Simulation summary

intermetallic Hf3Fe2In (P4/mmm) was studied in DFT (r2SCAN), where its cell volume per atom equals 17 Å³/atom.
Within MACE-MPA-0 (machine-learned potential), intermetallic Zn2Ga2Al3 (C2/m) is found to have a cell volume per atom of 17 Å³/atom.
Within MACE-MPA-0 (machine-learned potential), strontium manganese zirconium nitride (SrMnZrN3) (P21/m) is found to have a cell volume per atom of 15 Å³/atom.
zirconium tin oxide (ZrSnO4) (C2/c) was studied in rigid-ion Morse (force field), where its cell volume per atom equals 12 Å³/atom.
intermetallic Ag6SnBi (P4/mmm) was studied in DFT-PBEsol, where its cell volume per atom equals 19 Å³/atom.
Within MACE-MPA-0 (machine-learned potential), TiNbCN (C2/m) is found to have a cell volume per atom of 11 Å³/atom.
Sc4Sb3Te (Cmmm) was studied in DFT-PBEsol, where its cell volume per atom equals 24 Å³/atom.
intermetallic PtNi2Cu3 (P3m1) was studied in MACE-MPA-0 (machine-learned potential), where its cell volume per atom equals 12 Å³/atom.
CdC2N2S2 (C2/c) was studied in PET-MAD-S 1.6 (machine-learned potential), where its cell volume per atom equals 19 Å³/atom.
GaAl2PSb2 (Imm2) was studied in r2SCAN+D3(BJ)-ATM+SOC, where its cell volume per atom equals 26 Å³/atom.
monoclinic Lu2O3 (C2/m) was studied in DFT (r2SCAN), where its cell volume per atom equals 13 Å³/atom. Measurements on Lu2O3 (I213) find a volume of 14.02 Å³/atom (diffraction).
Within r2SCAN+SOC, intermetallic Ir2Rh (P-3m1) is found to have a cell volume per atom of 14 Å³/atom.
Bi4TeS5 (Pmn21) was studied in rev-vdW-DF2, where its cell volume per atom equals 27 Å³/atom.
ordered SbSe1.5S0.5 (Cm) was studied in PET-OMat-S+D3(BJ) (machine-learned potential), where its cell volume per atom equals 25 Å³/atom.
mercury aluminum gallium selenide (HgAlGaSe2) (C2/m) was studied in PBE0+SOC (remark: doubtful: it relaxed to a cell whose proportions differ from the given one's by over 8%), where its cell volume per atom equals 30 Å³/atom.
Within DFT (r2SCAN), vanadium cobalt nickel silicide (VCoNi2Si5) (Imm2) is found to have a cell volume per atom of 13 Å³/atom.
Within DFT (r2SCAN), intermetallic V3IrRh (Cmmm) is found to have a cell volume per atom of 14 Å³/atom.
intermetallic WRh2 (Pnma) was studied in DFT (r2SCAN), where its cell volume per atom equals 14 Å³/atom.
intermetallic Zn4Cu3Ag (R-3m) was studied in DFT (r2SCAN), where its cell volume per atom equals 13 Å³/atom.
intermetallic Ti3RhCo2Ir6 (P2/m) was studied in DFT-PBEsol, where its cell volume per atom equals 13 Å³/atom.
intermetallic Hf3Ga3AlTl5 (F222) was studied in BEEF-vdW, where its cell volume per atom equals 22 Å³/atom.
CdSiSb2 (I-42d) was studied in PET-OMat-S+D3(BJ) (machine-learned potential), where its cell volume per atom equals 30 Å³/atom.
Within DFT-PBEsol, ordered Al0.6Ga0.4P (Imm2) is found to have a cell volume per atom of 20 Å³/atom.
TaTe4I (P-1) was studied in r2SCAN+D3(BJ), where its cell volume per atom equals 32 Å³/atom.
Ba2N2Cl (C2/c) was studied in PET-MAD-S 1.6 (machine-learned potential), where its cell volume per atom equals 24 Å³/atom.
VO2(R) was studied in SevenNet-l3i5 (machine-learned potential), where its cell volume per atom equals 10 Å³/atom. As measured, it has a volume of 9.77 Å³/atom (diffraction).
Within DFT-PBEsol, intermetallic WPt2Al4 (C2/m) is found to have a cell volume per atom of 16 Å³/atom.
Within PET-MAD-S 1.6+D3(BJ) (machine-learned potential), Bi3SbSe8 (P1) is found to have a cell volume per atom of 29 Å³/atom.
Ca3Mg2AgTl6Al3 (F222) was studied in DFT-PBEsol, where its cell volume per atom equals 25 Å³/atom.
Within DFT-PBEsol, intermetallic FeCoPd2Ni5 (Cm) is found to have a cell volume per atom of 12 Å³/atom.
Within DFT (r2SCAN), TaVCr2W2Mo2 (P-4m2) is found to have a cell volume per atom of 15 Å³/atom.
Within DFT-PBEsol, titanium molybdenum silicide (TiMo2Si6) (C222) is found to have a cell volume per atom of 13 Å³/atom.